Calculated properties

We ran r2SCAN meta-GGA on W2Mn4BeB2 (space group I4/mcm) and found that its V/N is 11.1 Å³ per atom.
When RuNaF4 (space group Fdd2) is calculated with r2SCAN meta-GGA, the V/N is 12.9 Å³ per atom.
We ran r2SCAN meta-GGA on RuYPb2O6 (space group C2/m) and found that its V/N is 13.9 Å³ per atom.
When TiBa3O5 (space group I4cm) is calculated with r2SCAN meta-GGA, the V/N is 17.7 Å³ per atom.
We ran r2SCAN meta-GGA on CsAgF3 (space group Pm-3m) and found that its V/N is 17.2 Å³ per atom. As measured, CsAgF3 (I4/mcm) has a volume of 17.94 Å³/atom (diffraction).
When dicalcium lead tetraoxide (Ca2PbO4) (space group Pbam) is calculated with r2SCAN+rVV10, the V/N is 13.7 Å³ per atom. In experiments on it, the volume is 13.73 Å³/atom (diffraction).
We ran r2SCAN+rVV10 on Nb2BaKSe6 (space group Cm) and found that its V/N is 26.6 Å³ per atom.
We ran r2SCAN meta-GGA on manganese gallium nitride (Mn3GaN) (space group Pm-3m) and found that its V/N is 12.7 Å³ per atom. When it is measured, the volume is 11.85 Å³/atom (diffraction).